Calculated properties

Within rev-vdW-DF2, Sr$_2$SbTe$_2$F$_3$ [P4/nmm] is found to have a magnetic moment of 0.00 μB/atom.

chernovite (yttrium arsenate) was studied in r2SCAN, where its electron effective mass equals 0.50 m_e.

Within PBEsol, at 300 K with vibrations, rock-salt YS [Fm-3m] is found to have a volume at 300 K with vibrations by PBEsol of 20.58 Å³ per atom. Experiment gives YS (Fm-3m) a volume of 20.65 Å³/atom (diffraction).

Within optB86b-vdW, Cu$_2$SnBr$_6$ [R$\bar{3}$] is found to have a magnetic moment of 0.00 μB/atom.

WOBr$_2$ [C2/m] was studied in optB86b-vdW, where its calculated band gap equals 0.00 eV.

LiCu2Sn [P63/mmc] was studied in r2SCAN, where its width of the hyperbolic range of photon energy equals 0.00 eV, its chroma C* equals 12, its lightness L* equals 66, its redness a* equals 6, its yellowness b* equals -10 and its least plasma energy over polarisations equals 6.00 eV.

Within optB86b-vdW, NbS2Cl2 [C2/m] is found to have a formation energy of -1.20 eV/atom.

Within LDA, Tc2H [P-31m] is found to have a density of 11.11 g/cm³ and a states at Fermi level of 0.50 per eV per atom.

TcIr3PtBe3 [Amm2] was studied in r2SCAN, where its largest atomic moment equals 1.10 μB, its magnetisation equals 0.00 T, its size of the spin polarisation at Fermi level equals 0.0 % and its lead of parallel spins over the best other order equals -103 meV per magnetic atom.

Within r2SCAN, Cs2CaHfO4 [I-4] is found to have a magnetic moment of 0.00 μB/atom.

hafnium tin carbide MAX phase was studied in PBEsol, where its mean linear thermal expansion at 300 K in the full quasi-harmonic approximation by PBEsol equals 7.5 10⁻⁶/K, its share of the other modes' expansion at 300 K that stiffening modes cancel, by PBEsol equals 0.0 % and its mismatch with 8 × 10⁻⁶/K of the mean linear thermal expansion from 300 to 1000 K by PBEsol equals 0.0 10⁻⁶/K. When Hf2SnC (P63/mmc) is measured, the linear thermal expansion coefficient is 8.1 10⁻⁶/K (211 MAX phase, polycrystal, dilatometry).

Within r2SCAN, Li$_5$BaCu$_3$ [P6/mmm] is found to have a formation energy of 0.08 eV/atom.

Sr3Pb4Te7 [R3] was studied in r2SCAN+rVV10, where its electron effective mass equals 0.40 m_e.

RaAgAu [P$\bar{6}$m2] was studied in r2SCAN, where its volume equals 30.7 Å³/atom.

Sr3PbN [Pm-3m] was studied in r2SCAN, where its magnetic moment equals 0.09 μB/atom.

Na$_2$Pd(CN)$_4$ [I4$_1$/a] was studied in HSE06, where its calculated least direct gap equals 6.01 eV, its density equals 2.21 g/cm³ and its energy above competing phases equals 153 meV/atom.

PtThO [P4/nmm] was studied in HSE06, where its calculated least direct gap equals 1.11 eV, its density equals 13.58 g/cm³ and its energy above competing phases equals 228 meV/atom.

Within HSE06, Ba$_2$NiTiO$_6$ [P$\bar{3}$m1] is found to have a calculated least direct gap of 3.31 eV.

CuHgSeBr [Pmma] was studied in r2SCAN+D4, where its volume equals 25.6 Å³/atom. Measurements on it find a volume of 25.45 Å³/atom (diffraction).

Within PBEsol, Sc$_2$CuAl$_3$ [R$\bar{3}$m] is found to have a logarithmic mean energy of the phonons that couple of 22.2 meV and a product of λ and the phonons' mean square energy of 194 meV².

UW4C4 [P4/m] was studied in r2SCAN, where its density equals 15.35 g/cm³, its energy above competing phases equals 79 meV/atom, its cohesive energy equals 7.70 eV/atom and its states at Fermi level equals 0.47 per eV per atom.

CaZnF4 [I41/a] was studied in r2SCAN with independent particles and HSE06's gap, where absorption reaches 1 per μm, where its photon energy at which absorption reaches 1 per μm equals 7.83 eV.

Within r2SCAN+rVV10, Ba2Sb2P5Br [P21/m] is found to have a density of 4.28 g/cm³ and a cohesive energy of 3.70 eV/atom.

Within HSE06, LiPbF$_3$ [R3c] is found to have a calculated least direct gap of 5.67 eV.